Calculated properties

Compound & Space group & System & lab value & Theory & Remark & Result \\
\hline
NpAu2Ge2 & I4/mmm & - & - & OFR2 & not the ground state & volume 20 Å³/atom \\
HfMo3V2N6 & P3m1 & - & - & MACE-MPA-0 (machine-learned potential) & - & bulk modulus 333 GPa \\
SrCuO6I & P-31c & -3% biaxial strain parallel to (0001), zero out-of-plane strain & - & GGA-PBEsol & - & energy relative to the unstrained cell 23.51 meV/atom; mean in-plane stress, positive in tension -9.449 GPa \\
Fe3Pt2 & P-3m1 & - & - & mBEEF & doubtful: it includes the strain energy of another functional's geometry & energy of formation 0.0 eV/atom \\
moganite (silica) & C2/c & biaxial ε_∥ = -0.8%, (010) plane & unstrained SiO2 (C2/c): volume 12.67 Å³/atom (298 K, diffraction) & MACE-MPA-0 (machine-learned potential) & - & volume 14 Å³/atom \\
Ba2Ir3Pt & C2/m & - & - & r2SCAN meta-GGA & - & volume 21 Å³/atom \\
Ti3HfCN3 & P4/mmm & - & - & GFN1-xTB (tight binding) & - & lowest optical phonon at the zone centre (negative if imaginary) 125.7 cm⁻¹ \\
Pb3SnSe2Te2 & P4/mmm & - & - & GGA-PBEsol & - & volume 30 Å³/atom \\
MgCu2GeSe4 & I-4 & - & - & PET-OMAD-S (machine-learned potential) & - & lowest optical phonon at the zone centre (negative if imaginary) 59.60 cm⁻¹ \\
CTe2 & Pbcn & at 1 GPa & - & DSH & - & calculated smallest direct gap 1.267 eV \\
MgZnSi & P63/mmc & - & - & HSE06 hybrid DFT & - & lowest optical phonon at the zone centre (negative if imaginary) -93.72 cm⁻¹ \\
C4H3N3 & Pc & ε_[001] = +3%, uniaxial & - & HSE06+D3 & - & longest distance from H to its first shell of neighbours 1.078 Å; mean transverse strain -0.987 % \\